Simulation summary

Within DFT-PBEsol, Fe2CuGe2 (iron copper germanide) (Pmma, No. 51) (compare: mixture) is found to have an electronic band gap from the PBE functional revised for solids (PBEsol) of 0.00 eV. In experiments on Fe2CuGe2 (Pmma), the band gap is 0 eV (a metal, no gap).
Sr2EuAs4 (strontium europium arsenide) (Fdd2, No. 43) (compare: elements) was studied in DFT-PBEsol, where its electronic band gap from the PBE functional revised for solids (PBEsol) equals 0.00 eV.